* MoSc₁₇Zr₁₈ (P312): GGA-PBEsol formation energy 0.02 eV/atom
* AgAu2Zn2 (C2/m): r2SCAN meta-GGA formation energy -0.16 eV/atom
* O₇Ta₂Tl₂ (Imma): r2SCAN meta-GGA formation energy -2.29 eV/atom
* Sr2LaCuNi2Mo2O12 (P21): r2SCAN+U formation energy -2.25 eV/atom
* Bi₅I₈La₃O₈ (Cmm2): r2SCAN+rVV10 formation energy -1.85 eV/atom
* B₂Cd₃O₁₀Tl₂Zn (Pbam): r2SCAN meta-GGA formation energy -1.54 eV/atom
* Sc3TaC3 (I4132): r2SCAN+rVV10 formation energy -0.75 eV/atom
* N₂SrTi (P4/nmm): r2SCAN+rVV10 formation energy -1.67 eV/atom
* Mg3WN4 (Pnma): r2SCAN+rVV10 formation energy -1.08 eV/atom
* CaGaO₄Sc (Pnma): HSE06 hybrid DFT formation energy -2.90 eV/atom
* BiMg4Al5Te10 (P1): r2SCAN+rVV10 formation energy -0.67 eV/atom
* zinc-blende PSc: r2SCAN meta-GGA formation energy -1.16 eV/atom; vs lab value: PSc (Fm-3m): formation enthalpy = -343 kJ/mol, or -1.78 eV/atom (298 K, Knudsen effusion at 1767-2209 K)
* CuNi₃Te₈ (P3̄m1): r2SCAN+rVV10 formation energy -0.18 eV/atom
* Bi₈CaK₃Ni₆Sc₆Se₃Y₃ (P3m1): r2SCAN meta-GGA formation energy -0.96 eV/atom
* Sc2TaC2Br (P-6m2): r2SCAN meta-GGA formation energy -1.06 eV/atom
* wurtzite MgTe (P6₃mc): HSE06+D3 formation energy -0.97 eV/atom; vs lab value: formation enthalpy = -208 kJ/mol (powder, tabulated experimental enthalpy)